{"formula": "Rb4CsF5", "sg": "P4/m", "xc": "r2SCAN+rVV10", "cell volume per atom [A^3/atom]": 19.7}
{"formula": "arsenolite (As4O6)", "sg": "Fd-3m", "xc": "HSE06+D3", "cell volume per atom [A^3/atom]": 16.2, "measured": "volume 16.97 Å³/atom (295 K, diffraction)"}
{"formula": "Na3CrO4", "sg": "I-42m", "xc": "r2SCAN+rVV10", "cell volume per atom [A^3/atom]": 14.3}
{"formula": "CoNi4O8", "sg": "C2/m", "xc": "r2SCAN+U", "cell volume per atom [A^3/atom]": 10.3}
{"formula": "HfMn3La4O12", "sg": "P-1", "xc": "PBE", "cell volume per atom [A^3/atom]": 13.2}
{"formula": "NbNF2", "sg": "P4mm", "xc": "HSE06", "cell volume per atom [A^3/atom]": 17.1}
{"formula": "RuVP", "sg": "P-62m", "xc": "r2SCAN", "cell volume per atom [A^3/atom]": 13.2}
{"formula": "CrMnAsO6", "sg": "P-421m", "xc": "r2SCAN+U", "cell volume per atom [A^3/atom]": 9.4}
{"formula": "InCdAsS", "sg": "R3m", "xc": "r2SCAN", "cell volume per atom [A^3/atom]": 27.1}
{"formula": "AlCdLiF6", "sg": "R-3", "xc": "r2SCAN+rVV10", "cell volume per atom [A^3/atom]": 11.6}
{"formula": "PdMnK2Br6", "sg": "P21/c", "xc": "r2SCAN+U+rVV10", "cell volume per atom [A^3/atom]": 28.1}
{"formula": "Ra2SrTeO6", "sg": "Fm-3m", "xc": "r2SCAN", "cell volume per atom [A^3/atom]": 16.4}
{"formula": "NaNbNi2Sb2", "sg": "I-42d", "xc": "r2SCAN", "cell volume per atom [A^3/atom]": 18.4}
{"formula": "Lu2Ba3O6", "sg": "Pmmn", "xc": "r2SCAN", "cell volume per atom [A^3/atom]": 18.0}
{"formula": "NiLi5N2", "sg": "P6/mmm", "xc": "r2SCAN", "cell volume per atom [A^3/atom]": 10.8}
{"formula": "SnGa2As2Se", "sg": "R3m", "xc": "r2SCAN", "cell volume per atom [A^3/atom]": 24.6}
{"formula": "FeCuF6", "sg": "P2/c", "xc": "PBE", "cell volume per atom [A^3/atom]": 13.5}
{"formula": "MnO(OH)", "sg": "Cmc21", "xc": "r2SCAN+U+rVV10", "cell volume per atom [A^3/atom]": 9.1, "measured": "MnO(OH) (Pnma): volume 8.72 Å³/atom (diffraction)"}
{"formula": "tetragonal Mn2PtGa", "sg": "I-4m2", "xc": "r2SCAN", "cell volume per atom [A^3/atom]": 14.5}
{"formula": "LaPdCu", "sg": "Pnma", "xc": "r2SCAN", "cell volume per atom [A^3/atom]": 20.9}
{"formula": "V5B2Te", "sg": "I4/mcm", "xc": "r2SCAN", "cell volume per atom [A^3/atom]": 12.2}
{"formula": "Ta3TeI7", "sg": "P3m1", "xc": "vdW-DF-cx", "cell volume per atom [A^3/atom]": 31.1}
{"formula": "SiO4H4", "sg": "I-4", "xc": "r2SCAN+rVV10", "cell volume per atom [A^3/atom]": 9.8}
{"formula": "InCe3H", "sg": "Pm-3m", "xc": "PBE", "cell volume per atom [A^3/atom]": 23.7}
{"formula": "C5H7S2Br", "sg": "P-1", "xc": "r2SCAN+D4", "cell volume per atom [A^3/atom]": 12.1}
{"formula": "BaTeO3", "sg": "P21/m", "xc": "r2SCAN", "cell volume per atom [A^3/atom]": 18.8, "measured": "volume 18.76 Å³/atom (diffraction)"}
{"formula": "Ba4AlSbO8", "sg": "Cmmm", "xc": "r2SCAN", "cell volume per atom [A^3/atom]": 15.3}
{"formula": "NbRb4SbCl12", "sg": "P4/mmm", "xc": "r2SCAN+rVV10", "cell volume per atom [A^3/atom]": 28.4}
{"formula": "Au2BrCl", "sg": "I41md", "xc": "r2SCAN+rVV10", "cell volume per atom [A^3/atom]": 25.8}
{"formula": "Au7Pd2P", "sg": "Cmmm", "case": "non-spin-polarized", "xc": "r2SCAN", "cell volume per atom [A^3/atom]": 17.0}
{"formula": "RuThSi", "sg": "I41md", "xc": "r2SCAN", "cell volume per atom [A^3/atom]": 20.9}
{"formula": "CsLi2Mg2Sn2", "sg": "R-3m", "xc": "r2SCAN", "cell volume per atom [A^3/atom]": 30.2}